First-principles data

Formula; Space group; System; observed; Theory; Result
AgCuFe2O4; P-6m2; neutral O vacancy (3-fold site), 32-atom simulation cell; -; hybrid DFT (HSE06); "calculated maximum gap around the Fermi energy 0.639 eV; calculated gap between the highest occupied and lowest unoccupied levels 0.458 eV; total spin moment ms of the cell 34 μ_B; largest on-site spin moment 4.214 μ_B"
lithium manganese(III) oxide (LiMnO2); Fddd; -; LiMnO2 (Pmmn): ordered moment 3.69 μB (for Mn, 11 K, neutron powder diffraction); hybrid DFT (HSE06); "calculated maximum gap around the Fermi energy 3.580 eV; calculated gap between the highest occupied and lowest unoccupied levels 3.580 eV; largest on-site spin moment 3.446 μ_B"
zirconium molybdate (ZrMo2O8); P-3m1; -; -; HSE06+D3; "calculated maximum gap around the Fermi energy 4.738 eV; calculated gap between the highest occupied and lowest unoccupied levels 4.738 eV"
Cs3PtH5; P4/mbm; K substituting for Cs (14-fold site), 1 in 12; -; hybrid DFT (HSE06); "calculated maximum gap around the Fermi energy 3.175 eV; calculated gap between the highest occupied and lowest unoccupied levels 3.175 eV"